Simulation summary

[r2SCAN+rVV10] laurite (ruthenium disulfide): E_form = -0.74 eV atom⁻¹; vs measured: formation enthalpy -206 kJ/mol
[DFT-r2SCAN] Ni15Ti4O24 (space group P-3m1): E_form = -1.78 eV atom⁻¹
[DFT-r2SCAN] ErPt₅Si (space group P4/mmm): E_form = -1.04 eV atom⁻¹
[r2SCAN+rVV10] C₂Sc₉Tl₃ (space group P3̄m1): E_form = -0.64 eV atom⁻¹
[r2SCAN+D4] tellurium (Te) (space group Pm3̄m), spin-unpolarized: E_form = 0.07 eV atom⁻¹; vs measured: Te (amorphous): formation enthalpy 2.7 kcal/mol (298 K)
[r2SCAN+U] Li₁₆Mn₇O₄₈Te₈V (space group R3): E_form = -1.78 eV atom⁻¹
[r2SCAN+rVV10] CsDyMgTe₃ (space group Cmcm): E_form = -1.46 eV atom⁻¹
[r2SCAN+rVV10] Bi2In2Se5 (space group P-3m1): E_form = -0.53 eV atom⁻¹
[DFT-r2SCAN] Ho₃O₆Sc (space group R3̄): E_form = -3.92 eV atom⁻¹
[DFT-PBEsol] Ba₂PtSb₂ (space group C2/m): E_form = -0.95 eV atom⁻¹
[DFT-HSE06] samarium aluminate (SmAlO₃) (space group Pnma): E_form = -3.43 eV atom⁻¹; vs measured: formation enthalpy -1790 kJ/mol (perovskite, 298 K)
[DFT-r2SCAN] CrB-type tungsten monoboride: E_form = -0.36 eV atom⁻¹; vs measured: WB (I41/amd): formation enthalpy -17 kcal/mol (298 K)